At the PET-OMAD-S (machine-learned potential) level, a neutral Zn-on-Mg antisite in Mg2HgZn2Te5 (space group Imm2) (30-atom cell, from the pure elements) shows a defect formation enthalpy ΔHf of 0.88 eV.
According to HSE06 hybrid DFT, intermetallic Pd4Zn2GaSn (space group P4/mmm, no. 123) has a DOS near EF (about ±0.4 eV) of 0.292 states/eV per atom.
When CaB2SnO6 (R-3) is measured, the volume is 10.96 Å³/atom (diffraction). At the SevenNet-0 (machine-learned potential) level, nordenskiöldine (CaB2SnO6) shows an atomic volume of 11.4 Å3/atom.
According to r2SCAN+rVV10, the (101) surface plane of barium lutetium oxide Ba3Lu2O6 (space group I4/mmm, no. 139) (12.6 Å thick) has a calculated minimum direct band gap of 2.987 eV.
According to r2SCAN meta-GGA, the (11-20) surface plane of B2PSb (space group R3m, no. 160) (10.4 Å thick) has an E_vac − E_VBM of 4.84 eV.
According to GGA-PBEsol, the (11-20) surface plane of ordered Ti2Ga0.5Al0.5N (space group P-6m2, no. 187) (4.5 Å thick) has a calculated electronic band gap of 0.00 eV.
At the r2SCAN meta-GGA level, ordered Pt2ZnIn0.5Ga0.5 (space group Amm2, no. 38) shows a ρ_calc of 14.97 g/cm³, an average nearest-neighbor distance of 2.721 Å, a lattice parameter a of 5.739 Å, a cell parameter along the b axis of 5.747 Å, a c-axis lattice parameter of 14.74 Å and an average distance d_avg from Zn to the 12 nearest atoms of 2.786 Å.
At the HSE06 hybrid DFT level, intermetallic Zr2MoCu (space group Fm-3m, no. 225) shows a DOS near EF (about ±0.4 eV) of 0.576 states/eV per atom.
At the SevenNet-l3i5 (machine-learned potential) level, Ga2Al3N4P (space group I-4m2) (remark: doubtful: it relaxed to a cell whose proportions differ from the given one's by over 8%) shows a C44 of 65.58 GPa, an isotropic Poisson ratio (VRH) of 0.317 and an empirical Vickers hardness estimate of 9.055 GPa.
At the HSE06 hybrid DFT level, Au incorporated on the Mg sublattice (Au_Mg) in intermetallic Mg2Y3Al (space group P-3m1, no. 164) (1 out of 12) shows a ΔE_sub of -1.38 eV.
According to MACE-MPA-0 (machine-learned potential), the barium vanadium nickel phosphide BaVNiP2 (space group I-4m2, no. 119) has an atomic volume of 19.6 Å3/atom.
According to r2SCAN meta-GGA, the (110) surface plane of intermetallic TaPtAl (space group F-43m, no. 216) (14.9 Å thick) has an average nearest-neighbor distance of 2.566 Å, a slab thickness d between the centres of the outermost atoms of 12.76 Å and a closest atom–atom distance of 2.461 Å.